Simulation summary

CuAu₄Pd₃ in C2/m, #12 was studied in r²SCAN, where its a-axis lattice constant equals 8.713 angstrom, its b-axis lattice constant equals 4.055 angstrom, its lattice parameter c equals 8.078 angstrom, its density ρ equals 15.37 g/cm^3, its mean nearest-neighbour distance equals 2.763 angstrom and its conventional unit cell angle β equals 117.6 deg.
A neutral Ge-on-Y antisite in YGe in C2/c (32-atom cell, Ge-rich) was studied in r²SCAN, where its E_form equals 1.20 eV.
Within GGA-PBEsol, the point defect V_{Ir}⁰ in Al₂CuIr in Cmme, #67 (supercell size: 32 atoms) is found to have a mean density of states in a window of roughly ±0.4 eV centred on EF of 0.198 states/eV per atom.
a (010)-oriented Au₅Pt surface in Cmmm, #65 (11.9 Å thick film) was studied in HSE03 (remark: doubtful: the k-mesh, or the interpolation on it, may be too coarse), where its work function equals 5.19 eV.
Au substituting for Cu in CuAl2O4 in I41/amd (1 in 4) was studied in OFR2 (remark: doubtful: it includes the strain energy of another functional's geometry), where its substitution energy equals 2.87 eV.
The point defect Sb_{Sn} (site 1 of 2) in ordered Si₀.₅Ge₀.₂₅Sn₀.₂₅ in R3m, #160 (1 out of 8) was studied in r²SCAN, where its substitution energy equals 0.71 eV.
Cu substituting for Ru in Nb6RuAu in Pm-3 (1 in 4) was studied in GGA-PBEsol, where its substitution energy equals 1.29 eV.
A nanosheet of ordered PdTeSe₀.₅S₀.₅ was studied in r²SCAN (remark: doubtful), where its work function equals 6.12 eV.
AlWNbTi in F4̄3m, #216 was studied in DFT-LDA, where its mean density of states in a window of roughly ±0.4 eV centred on EF equals 0.661 states/eV per atom.
Within AM05, Zr2Cu3Al in Fmmm (remark: doubtful: it includes the strain energy of another functional's geometry) is found to have a formation energy from the elements of -0.24 eV per atom.
Within HSE, the point defect S_{Al}⁰ in SnAlS₂ in R3̄m, #166 (supercell size: 28 atoms) is found to have a mean density of states in a window of roughly ±0.4 eV centred on EF of 0.133 states/eV per atom.
Experimentally, undoped SnS2 (4-layer polytype, P63mc) has a band gap of 2.22 eV (optical absorption). The point defect Te_{S} (site 2 of 2) in 4H-tin disulfide (1 out of 16) was studied in rVV10, where its calculated largest energy gap near the Fermi level equals 0.426 eV and its calculated energy gap between occupied and unoccupied states equals 0.426 eV.
Within PET-OMat-S (machine-learned potential), the (001) surface of YNiGeSi in Cmcm (6.0 Å film) is found to have a surface energy per unit area of 1.23 J m⁻².
A slab cut parallel to the (100) plane of VCaO₃ (around 8 angstroms thick, outermost oxygen swapped out for selenium) was studied in HSE, where its maximum local spin moment equals 1.504 Bohr magnetons.
Within GGA-PBEsol, the point defect Co_{Mn} in MnRb₂F₅ in P4/mmm, #123 (1 out of 4) is found to have a substitution energy of 2.60 eV.
The point defect Zn_{Cd}⁰ (next to 4 Se) in ordered Cd₀.₅Zn₀.₅S₀.₅Se₀.₅ in P3m1, #156 (48-atom supercell, referenced to the pure elements) was studied in r²SCAN, where its E_form equals -0.34 eV.